Calculated properties

Within r2SCAN+U, Ba2MnTcO6 (space group Fm-3m) is found to have an atomic volume of 13.6 Å³/atom. When Rb2PtC2 (P-3m1) is measured, the volume is 26.08 Å³/atom (diffraction). Rb2PtC2 (space group P-3m1) was studied in r2SCAN, where its atomic volume equals 26.3 Å³/atom. Within r2SCAN, La3Rh5B3 (space group Pmm2) is found to have an atomic volume of 17.1 Å³/atom. Be(BF4)F (space group P2_12_12_1) was studied in r2SCAN, where its atomic volume equals 11.5 Å³/atom. Within r2SCAN, ScPt2Ga (space group Cmcm) is found to have an atomic volume of 16.6 Å³/atom. When YCl3 (C2/m) is measured, the volume is 31.05 Å³/atom (diffraction). YCl3 (space group C2/m) was studied in r2SCAN+rVV10, where its atomic volume equals 30.0 Å³/atom. Within r2SCAN, KHg2Tl (space group P6_3/mmc) is found to have an atomic volume of 31.0 Å³/atom. Nb2ReB2 (space group P4/mbm) was studied in r2SCAN, where its atomic volume equals 12.0 Å³/atom. CaFe4B4 (space group P42/n) was studied in r2SCAN, where its atomic volume equals 10.6 Å³/atom. Within r2SCAN, Ba4Fe3TiO12 (space group P3m1) is found to have an atomic volume of 13.9 Å³/atom. KBe2H5 (space group C2) was studied in r2SCAN, where its atomic volume equals 11.0 Å³/atom. LuCuSn (space group F-43m) was studied in PBE, where its atomic volume equals 21.8 Å³/atom. AsO2F (space group P-1) was studied in r2SCAN+D4, where its atomic volume equals 13.3 Å³/atom. Within r2SCAN+rVV10, Ca4CoO5 (space group R-3m) is found to have an atomic volume of 12.6 Å³/atom. MnSiTe3 (space group R-3) was studied in r2SCAN+rVV10, where its atomic volume equals 28.1 Å³/atom. K2IrAs2 (space group Amm2) was studied in PBE, where its atomic volume equals 28.1 Å³/atom. Within r2SCAN, Hf4NiAl2 (space group Cmmm) is found to have an atomic volume of 18.0 Å³/atom. TiAuIn (space group P-62m) was studied in r2SCAN, where its atomic volume equals 18.8 Å³/atom. Within r2SCAN+U, NiTeO3·H2O (space group P21) is found to have an atomic volume of 12.3 Å³/atom. Pb2FeWO6 (space group Pnma) was studied in r2SCAN+U+rVV10, where its atomic volume equals 13.2 Å³/atom. Within optB86b-vdW, KLa5Bi4Te2 (space group P-3m1) is found to have an atomic volume of 36.7 Å³/atom. Within PBE, NaMn2O4 (space group C2/m) is found to have an atomic volume of 11.4 Å³/atom. Within PBE, Mg5AsN2I (space group P4/mmm) is found to have an atomic volume of 18.1 Å³/atom. TaNbH2Se4 (space group P-6m2) was studied in r2SCAN+rVV10, where its atomic volume equals 17.0 Å³/atom. Within r2SCAN, La3GeC (space group P4/mmm) is found to have an atomic volume of 25.9 Å³/atom. BaZr2SnS6 (space group Pmc2_1) was studied in r2SCAN, where its atomic volume equals 24.8 Å³/atom. Measurements on HgO (Imm2) find a volume of 16.13 Å³/atom (diffraction). tetragonal HgO was studied in r2SCAN+rVV10, where its atomic volume equals 14.1 Å³/atom. When Sb2O3 (Fd-3m) is measured, the volume is 17.10 Å³/atom (diffraction). Sb2O3 (space group P42/m) was studied in PBE, where its atomic volume equals 16.3 Å³/atom. Within PBE, NiO2 (space group Pnnm) is found to have an atomic volume of 8.9 Å³/atom. Within HSE06, Li2LuYO4 (space group Pmc2_1) is found to have an atomic volume of 12.0 Å³/atom. Measurements on La2Sn5 (Cmmm) find a volume of 27.70 Å³/atom (293 K, diffraction). Within PBE, La2Sn5 (space group Cmmm) is found to have an atomic volume of 28.6 Å³/atom. In the lab, NaYO2 (C2/c) shows a volume of 13.62 Å³/atom (diffraction). Within r2SCAN, NaYO2 (space group I4_1/amd) is found to have an atomic volume of 13.5 Å³/atom.